WC predicts that ordered SrZn₁.₅Cd₂.₅ (P4̄m2, tetragonal) (remark: doubtful: it includes the strain energy of another functional's geometry) has a formation energy from the elements of -0.22 eV/atom.

r2SCAN+rVV10 predicts that RhSi₄O₁₀ (P4/ncc, tetragonal) has a formation energy from the elements of -2.42 eV/atom.

SevenNet-0 (machine-learned potential) gives lanthanum scandium oxide (LaScO₃) (P2/c, monoclinic) a formation energy from the elements of -3.42 eV/atom.

PET-MAD-S 1.6 (machine-learned potential) predicts that Rb₂Te₅ (C2/m, monoclinic) has a formation energy from the elements of -0.68 eV/atom.

r2SCAN+rVV10 gives SnSe2 (P63/mmc) a formation energy from the elements of -0.18 eV/atom. Experimentally, SnSe2 (P-3m1) has a formation enthalpy of -124.7 kJ/mol, or -0.4308 eV/atom (298 K).

GGA-PBEsol predicts that BaMgZn₅P₂ (P4/mmm, tetragonal) has a formation energy from the elements of -0.30 eV/atom.

PBEsol+D3 gives C₄H₈N₂Se₄ (C2/m, monoclinic) (remark: doubtful: it includes the strain energy of another functional's geometry) a formation energy from the elements of 0.07 eV/atom.

GGA-PBEsol gives KLiHgAs (R3m, rhombohedral) a formation energy from the elements of -0.31 eV/atom.

PET-OMat-S (machine-learned potential) gives IrAl (P2₁3, cubic) a formation energy from the elements of -0.79 eV/atom. Measurements on IrAl (Pm-3m) find a formation enthalpy of -185.5 kJ/mol (powder, direct synthesis calorimetry).

MS2 gives PbInAlF₆ (P312, trigonal) (remark: doubtful: it includes the strain energy of another functional's geometry) a formation energy from the elements of -2.65 eV/atom.

r2SCAN meta-GGA gives TaV₂Cr₄Mo (Pmmm, orthorhombic) a formation energy from the elements of 0.14 eV/atom.

r2SCAN+rVV10 predicts that BaSCl (C2/m, monoclinic) (remark: doubtful: it includes the strain energy of another functional's geometry) has a formation energy from the elements of -2.29 eV/atom.

HSE06 hybrid DFT predicts that YSc₂As₃ (I4/mmm, tetragonal) (remark: doubtful: it includes the strain energy of another functional's geometry) has a formation energy from the elements of -1.65 eV/atom.

SOGGA gives Hf6PbAs2 (P3) (remark: doubtful: it includes the strain energy of another functional's geometry) a formation energy from the elements of -0.55 eV/atom.

r2SCAN meta-GGA gives CoAu₂Ni₂ (I4mm, tetragonal) (remark: doubtful: it includes the strain energy of another functional's geometry) a formation energy from the elements of 0.14 eV/atom.

optB86b-vdW gives La3Pt2CuIn3 (P-62m) (remark: doubtful: it includes the strain energy of another functional's geometry) a formation energy from the elements of -0.84 eV/atom.

MS-PBEl predicts that PbSn3TeSe3 (Amm2) (remark: doubtful: it includes the strain energy of another functional's geometry) has a formation energy from the elements of -0.34 eV/atom.

GGA-PBE predicts that Sc₂Fe₃CoSi₄ (Pma2, orthorhombic) has a formation energy from the elements of -0.70 eV/atom.

DFT-LDA predicts that Cu₄CdHgBr₈ (Amm2, orthorhombic) has a formation energy from the elements of -0.65 eV/atom.

DFT-LDA gives CdMgSeTe (Pmn21) (remark: doubtful: it includes the strain energy of another functional's geometry) a formation energy from the elements of -0.74 eV/atom.

DFT-LDA gives Ca2Sn4Se3S3 (P2/m) a formation energy from the elements of -0.98 eV/atom.

PET-OMat-S (machine-learned potential) gives K₄Cu₂PSb (Amm2, orthorhombic) a formation energy from the elements of -0.34 eV/atom.

mBEEF gives TaMoRuIr₅ (Pmm2, orthorhombic) (remark: doubtful: it includes the strain energy of another functional's geometry) a formation energy from the elements of -0.47 eV/atom.

MS2 gives YbPd₃B₂ (P6/mmm, hexagonal) (remark: doubtful: it includes the strain energy of another functional's geometry) a formation energy from the elements of -0.43 eV/atom.

vdW-DF3-opt2 predicts that Cd₃Sn₃Se₅Te (C2/m, monoclinic) (remark: doubtful: it includes the strain energy of another functional's geometry) has a formation energy from the elements of -0.44 eV/atom.

HSE06 hybrid DFT predicts that strontium hexafluoroplumbate(IV) (SrPbF₆) (R3̄, rhombohedral) (remark: doubtful: it includes the strain energy of another functional's geometry) has a formation energy from the elements of -2.74 eV/atom.

PET-OMat-S (machine-learned potential) gives CeCuHf₂N₄ (Cmcm, orthorhombic) a formation energy from the elements of -1.40 eV/atom.

r2SCAN+rVV10 predicts that WTi₂S₆ (C2/m, monoclinic) has a formation energy from the elements of -1.25 eV/atom.

PET-MAD-S 1.6 (machine-learned potential) gives BaPtGe (P213) a formation energy from the elements of -1.03 eV/atom.

PET-OMat-S (machine-learned potential) gives Ti₄Mn (I4/m, tetragonal) a formation energy from the elements of -0.14 eV/atom.

GGA-PBEsol gives CuPt₂CoAl₄ (Cmmm, orthorhombic) a formation energy from the elements of -0.69 eV/atom.

HSE06 hybrid DFT gives Al₂TaC₂ (C2/c, monoclinic) (remark: doubtful: it includes the strain energy of another functional's geometry) a formation energy from the elements of 0.00 eV/atom.